Simulation summary

PBE+D3(BJ) run on tin ditelluride (Fd-3m) finished: calculated energy gap = 0.0 eV
PBE0 run on K3 Na4 Rb1 Te4 (P-43m) finished: calculated energy gap = 3.5 eV
HSE06 run on As1 In4 P3 (Cm) finished: calculated energy gap = 0.9 eV
PBE0+D3(BJ) run on B1 aluminium nitride, at p = 6 GPa finished: calculated energy gap = 7.0 eV; vs expt.: AlN (hexagonal, P63mc) at ambient pressure: band gap = 6.28 eV (0 K)
PBE run on O4 Si1 Sn1 (Pmmm), at p = 5 GPa finished: calculated energy gap = 1.9 eV
PBE run on Nb1 O4 V1 (Pmmm), +1% biaxial strain parallel to (001) finished: calculated energy gap = 0.0 eV
PBE+D3(BJ) run on Al1 Ga5 N6 (P-6m2) finished: calculated energy gap = 1.4 eV
TPSS run on Ti2Si3C5 (P3m1), +1.6% uniaxial strain along [1-100] finished: calculated energy gap = 1.1 eV
HSE06@PBE run on O1 S3 Zn4 (Cm), (010) in-plane biaxial strain of +2.4%, no out-of-plane cell relaxation finished: calculated energy gap = 1.7 eV
PBE0@PBE run on beta-trisilicon tetranitride (P6_3/m), +2.25% biaxial strain parallel to (11-20) finished: calculated energy gap = 6.0 eV; vs expt.: unstrained Si3N4 (amorphous): band gap = 5.0 eV (stoichiometric)
PBEsol run on β-pearl ash finished: calculated energy gap = 3.9 eV
LDA run on Nb1 W3 (P2/m) finished: calculated energy gap = 0.0 eV
r2SCAN run on Ag1 Ru1 (P4/mmm), at the lattice parameters of RuIr finished: calculated energy gap = 0.0 eV
PBEsol run on Mo2 S3 Se1, nanosheet, under an in-plane biaxial strain of +1% finished: calculated energy gap = 1.6 eV
PBE0@PBE run on Ge1 O8 Si2 Sn1 (Pmmm), applied [100]–[001] shear of +2.25% finished: calculated energy gap = 4.4 eV
rev-vdW-DF2 run on PbZnS2 (P-6m2) finished: calculated energy gap = 0.9 eV
LDA run on Cd1 O8 V4 Zn1 (F-43m) finished: calculated energy gap = 0.0 eV
PBEsol run on S2 Se1 Sn4 Te1 (Cmmm) finished: calculated energy gap = 0.0 eV
HSE06 run on Hf4 N4 O1 S1 (Cm) finished: calculated energy gap = 4.1 eV
r²SCAN+rVV10 run on B2 C2 Ge3 Hg3 (P-6m2) finished: calculated energy gap = 0.0 eV
SCAN run on Hf2 Pt1 Se10 Sn2 (P3m1) finished: calculated energy gap = 0.2 eV
PBE run on O8 Si3 Sn1 (P3), at p = 1.5 GPa finished: calculated energy gap = 3.6 eV
PBE0@PBE run on Mg3 P1 Sb1 (P3m1), at p = 4 GPa finished: calculated energy gap = 1.8 eV
RPBE run on rock-salt InN (Fm-3m), +2.4% biaxial strain in the (001) plane, other dimensions held finished: calculated energy gap = 0.0 eV; vs expt.: unstrained InN (P63mc): band gap = 0.71 eV (10 K)